Simulation summary

KCuPO4·H2O (P2_1/c, monoclinic)
functional: r²SCAN
nearest neighbours (H–O): 0.98 Å
nearest neighbours (P–O): 1.51 Å
nearest neighbours (Cu–O): 1.91 Å
nearest neighbours (K–O): 2.69 Å

Pr5Ta2O12 (C2/m, monoclinic)
functional: HSE06
remark: 4f moments left out
sizes of the largest moments within atomic spheres (Ta): 0.17 μB

Rh2AgZn3 (Cmmm, orthorhombic)
functional: r²SCAN
interband ε2 (0.5 eV): 21
interband ε2 (0.75 eV): 30
interband ε2 (1 eV): 31
interband ε2 (1.25 eV): 31
interband ε2 (1.5 eV): 26
interband ε2 (2 eV): 18

ScCu5In7 (Imm2, orthorhombic)
functional: r²SCAN
volume: 18.2 Å³/atom

Ba2AgSn7 (P-4m2, tetragonal)
functional: r²SCAN
permittivity at 633 nm (ε1): -4.6
permittivity at 633 nm (ε2): 23

La2Ni4AuAs3 (P-4m2, tetragonal)
functional: r²SCAN
mean Bader basin volume (La): 20.4 Å³
mean Bader basin volume (Ni): 13.3 Å³
mean Bader basin volume (Au): 20.5 Å³
mean Bader basin volume (As): 19.7 Å³

CuAg2Zn5 (I4/mmm, tetragonal)
functional: r²SCAN
nearest neighbours (Cu–Zn): 2.59 Å
nearest neighbours (Zn–Zn): 2.59 Å
nearest neighbours (Ag–Zn): 2.74 Å

ordered Cu4Te0.5S2.5 (F-43m, cubic)
functional: r²SCAN
colour CIELAB (L*): 45
colour CIELAB (a*): -11
colour CIELAB (b*): -15
colour CIELAB (C*): 19

TiTa5Ir2 (P-4m2, tetragonal)
functional: r²SCAN
plasma frequency: 3.90 eV
rms Fermi velocity: 4.30 ×10⁵ m/s
resistivity times mean free path: 15.4 ×10⁻¹⁶ Ω m²
lowest plasma frequency: 3.80 eV
highest plasma frequency: 4.08 eV
resistivity times mean free path along best axis: 13.6 ×10⁻¹⁶ Ω m²

BaMn2(PO4)2 (R-3)
functional: r2SCAN+U
mean Bader basin volume (Ba): 24.3 Å³
mean Bader basin volume (Mn): 9.6 Å³
mean Bader basin volume (P): 2.8 Å³
mean Bader basin volume (O): 14.5 Å³

KSbP2Se6 (P2_1, monoclinic)
functional: r2SCAN+rVV10
volume: 27.4 Å³/atom
experiment: volume 27.52 Å³/atom (diffraction)

CsTl5Bi2 (Immm, orthorhombic)
functional: r2SCAN+rVV10
states at the Fermi level per eV per atom of its element (Tl 6s): 0.081
states at the Fermi level per eV per atom of its element (Tl 6p): 0.29
states at the Fermi level per eV per atom of its element (Bi 6s): 0.029
states at the Fermi level per eV per atom of its element (Bi 6p): 0.59

SrCa2Ag4 (Immm, orthorhombic)
functional: r²SCAN
elastic constant (C11): 44.9 GPa
elastic constant (C12): 31.2 GPa
elastic constant (C13): 27.0 GPa
elastic constant (C22): 65.2 GPa
elastic constant (C23): 38.7 GPa
elastic constant (C33): 70.6 GPa

La4BiTe3 (R-3m, rhombohedral)
functional: r2SCAN+rVV10
plasma frequency: 3.84 eV
rms Fermi velocity: 5.86 ×10⁵ m/s
resistivity times mean free path: 20.7 ×10⁻¹⁶ Ω m²
lowest plasma frequency: 3.48 eV
highest plasma frequency: 4.01 eV
resistivity times mean free path along best axis: 18.9 ×10⁻¹⁶ Ω m²

RbKNaF4 (Cmc21)
functional: r²SCAN
electron mass (along a): 3.7 m_e

C10H7F3N2O2 (P21)
functional: r2SCAN+rVV10
energy of formation: -0.30 eV/atom

Cr2Rh9Ir (P4/mmm)
functional: r²SCAN
sizes of spin moments (with spin-orbit coupling, Cr): 2.73 μB

Y2ScPd9 (P4/mmm, tetragonal)
functional: r²SCAN
states at the Fermi level per eV per atom of its element (Y 4d): 0.36
states at the Fermi level per eV per atom of its element (Sc 3d): 0.33
states at the Fermi level per eV per atom of its element (Pd 4d): 0.28

NiMn2Fe3(PO4)6 (P1, triclinic)
functional: r2SCAN+U
elastic constant (C44): 52.0 GPa
elastic constant (C55): 44.2 GPa
elastic constant (C66): 55.0 GPa
elastic constant (C14): -11.1 GPa
elastic constant (C15): -3.2 GPa
elastic constant (C16): 11.4 GPa

ordered WTe0.5S1.5 (P-6m2, hexagonal)
functional: r2SCAN+SOC
r2SCAN gap with the coupling: 0.00 eV

RhV4S8 (P-1, triclinic)
functional: r²SCAN
bulk modulus: 74 GPa

BaCrSi4O10 (P4/ncc)
functional: r2SCAN+U
elastic constant (C11): 178 GPa
elastic constant (C12): 97.0 GPa
elastic constant (C13): 60.7 GPa
elastic constant (C33): 94.7 GPa
elastic constant (C44): 19.3 GPa
elastic constant (C66): 58.8 GPa

NaLi3CoTeO6 (C2, monoclinic)
functional: r2SCAN+U
net moment: 0.00 μB/atom

Na2RhO3 (C2/m, monoclinic)
functional: r²SCAN
theoretical whole band gap of the insulating spin: 2.02 eV

PdPtZn (Cmmm)
functional: r²SCAN
permittivity at 633 nm (ε1): -7.0
permittivity at 633 nm (ε2): 16

Sr2IrPdGa4 (Amm2, orthorhombic)
functional: r²SCAN
interband ε2 (0.5 eV): 51
interband ε2 (0.75 eV): 42
interband ε2 (1 eV): 31
interband ε2 (1.25 eV): 27
interband ε2 (1.5 eV): 22
interband ε2 (2 eV): 11

ordered Ba0.8Sr0.2HfO3 (R-3m, rhombohedral)
functional: r²SCAN
energy above hull: 9 meV/atom
cohesive energy: 7.02 eV/atom
density: 8.13 g/cm³
formation energy with spin-orbit coupling: -3.642 eV/atom

CeRhIrGe2 (P4/nmm, tetragonal)
functional: r²SCAN
states at Fermi level with spin-orbit coupling: 0.70 per eV per atom

Sr2MgBiP (Cmc2_1, orthorhombic)
functional: r2SCAN+rVV10
energy of formation: -1.07 eV/atom

Co2PaOsO8 (Cmmm, orthorhombic)
functional: r2SCAN+U shifted to the HSE06 gap
theoretical onset above band gap: 0.28 eV
onset of direct absorption at 10 per μm: 1.74 eV
direct absorption at 589 nm: 24 per μm
efficiency of an ideal solar cell 0.5 μm thick by direct absorption: 24.8 %

HfZrNiP (P2_1/m, monoclinic)
functional: r²SCAN
interband ε2 (3 eV): 14
interband ε2 (5 eV): 11

Cs2Mn(SO4)F3 (P2_1/c, monoclinic)
functional: r2SCAN+U shifted to the HSE06 gap
refractive index at long wavelengths: 1.57
electronic permittivity: 2.46
refractive index at 589 nm: 1.59
birefringence at long wavelengths: 0.050
birefringence at 589 nm: 0.060
Abbe number: 48